Computed values

Compound & Space group & Functional & Result & experimental value \\
\hline
Ni$_9$CuGe$_2$ & #123 & r²SCAN & number of electrons in occupied 4p states per Ge atom 3.1; occupied Ge 4p band center relative to the Fermi level -4.97 eV & - \\
Sr2RhTiO6 & C2/m & r²SCAN & number of electrons in occupied 4d states per Rh atom 6.9; occupied Rh 4d band center relative to the Fermi level -3.68 eV; number of electrons in occupied 3d states per Ti atom 2.1; occupied Ti 3d band center relative to the Fermi level -4.25 eV; number of electrons in occupied 2p states per O atom 5.0; occupied O 2p band center relative to the Fermi level -3.37 eV & - \\
Be (beryllium) & #194 & r²SCAN & wavelength at the reflectance minimum 400 nm; reflectivity at the dip wavelength 48 % & - \\
Ti$_4$Rh$_5$In & #123 & r²SCAN & shear modulus G 51.5 GPa; Young's modulus E 142 GPa; lateral contraction ratio ν 0.37; ρ 9.01 g cm⁻³; bulk modulus B 187 GPa; elastic anisotropy index Aᵁ 0.69 & - \\
Y5RhAu2 & Pbam & r²SCAN & number of electrons in occupied 4d states per Y atom 2.0; occupied Y 4d band center relative to the Fermi level -1.89 eV; number of electrons in occupied 4d states per Rh atom 8.4; occupied Rh 4d band center relative to the Fermi level -2.87 eV; number of electrons in occupied 5d states per Au atom 9.5; occupied Au 5d band center relative to the Fermi level -5.05 eV & - \\
Sr$_2$CuZn$_3$Ge$_4$ & #115 & r²SCAN & absolute value of the nuclear quadrupole coupling constant of copper 3.77 MHz; position of the highest-frequency peak in the copper NQR spectrum 1.88 MHz & - \\
LaMg$_6$Sn$_2$ & #123 & r²SCAN & mean atoms-in-molecules (AIM) basin volume for La 26.5 Å³; mean atoms-in-molecules (AIM) basin volume for Mg 17.8 Å³; mean atoms-in-molecules (AIM) basin volume for Sn 45.5 Å³ & - \\
cubic perovskite strontium hafnate & - & r²SCAN & E(VB) − E(VB−1) 0.00 eV & - \\
Ca$_3$PbTe$_4$ & #47 & r2SCAN shifted to the HSE06 gap + SOC & n$_∞$ 2.97; high-frequency relative permittivity 8.82; index of refraction n for 589 nm light 3.39; long-wavelength Δn 0.394; Δn(589 nm) 0.686; E$_{onset}$ (direct absorption, α = 1/μm) 1.72 eV & - \\
Sc$_2$VFe$_3$ & #194 & r²SCAN & wavelength at the reflectance minimum 440 nm; reflectivity at the dip wavelength 50 % & - \\
CaSO$_4$·2H$_2$O gypsum & - & r2SCAN+rVV10 & V/N 10 Å^3/atom & volume 10.32 Å³/atom (320 K, diffraction) \\
Sr3Cu4Al2 & C2/m & r²SCAN & stiffness coefficient c$_{11}$ 80.0 GPa; stiffness coefficient c$_{12}$ 18.7 GPa; stiffness coefficient c$_{13}$ 26.2 GPa; stiffness coefficient c$_{22}$ 118 GPa; stiffness coefficient c$_{23}$ 32.7 GPa; stiffness coefficient c$_{33}$ 52.0 GPa & - \\